Simulation summary

According to HSE, orthorhombic ordered ScFe₂Si₀.₅Ge₀.₅C [Amm2, orthorhombic] has a calculated energy band gap of 0.00 eV.
According to HSE, tetragonal Au-Zn compound AuZn₅ [P4/mmm, tetragonal] (remark: doubtful: it includes the strain energy of another functional's geometry) has a heat of formation of -0.02 eV/atom.
At the HSE level, orthorhombic manganese molybdenum arsenide (MnMoAs₂) [Pmn2₁, orthorhombic] (spin spiral, turn angle 90°) shows a calculated energy band gap of 0.00 eV.
According to DFT-LDA, C11H8BrN3O [P-1] (at 1 GPa) has a calculated smallest direct gap of 2.125 eV.
According to DFT-LDA, Ga2SbP3 [P3m1] has a DOS within ~0.4 eV of EF of 0.252 states/eV per atom.
According to r²SCAN, tetragonal ordered Cs₀.₂₅K₀.₂₅Na₀.₅MgBi [I4mm, tetragonal] has a conduction-band effective mass of 0.09 m_e.
Experimentally, N2 (Pa-3) has an optical gap of 8.5 eV (film, 6 K, VUV absorption). According to HSE06+D3(BJ), rhombohedral nitrogen [R3̄c, rhombohedral] ([11̄00], [112̄0] shear strain component = +1.2%) has a calculated smallest direct gap of 9.450 eV.
According to GGA-PBEsol, tetragonal nickel platinum silicide (Ni₃Pt₅Si₄) [I4̄2m, tetragonal] (I4̄2m ordered phase, 58% dissimilar pairs) has an average volume per atom of 14.2 Å3/atom.
According to MACE-MPA-0 (machine-learned potential), tetragonal Os-Pt-Ni compound OsPt₄Ni₃ [I4/mmm, tetragonal] has an elastic stiffness coefficient c44 of 121.0 GPa, a VRH Poisson's ratio of 0.326, a longitudinal sound speed in the polycrystalline material of 4.682 km s⁻¹, a S-wave velocity of the polycrystalline material of 2.379 km s⁻¹ and a Debye temperature (elastic) of 331.1 K.
At the HSE level, BaSrSc2F10 [C2] (remark: doubtful) shows a conduction-band effective mass of 5.92 m_e.
Experimentally, Sr2IrO4 (layered perovskite (Ruddlesden-Popper n=1), I41/acd) has a highest zone-centre phonon of 693 cm⁻¹ (single crystal, 50 K, Raman scattering). According to SevenNet-0 (machine-learned potential), Sr2IrO4 [P2/m] (remark: without LO-TO splitting) has a maximum zone-center phonon frequency (no LO-TO splitting) of 511 1/cm.
According to GGA-PBEsol, cubic Cd-In compound CdIn₇ [Fm3̄m, cubic] has a heat of formation of 0.01 eV/atom.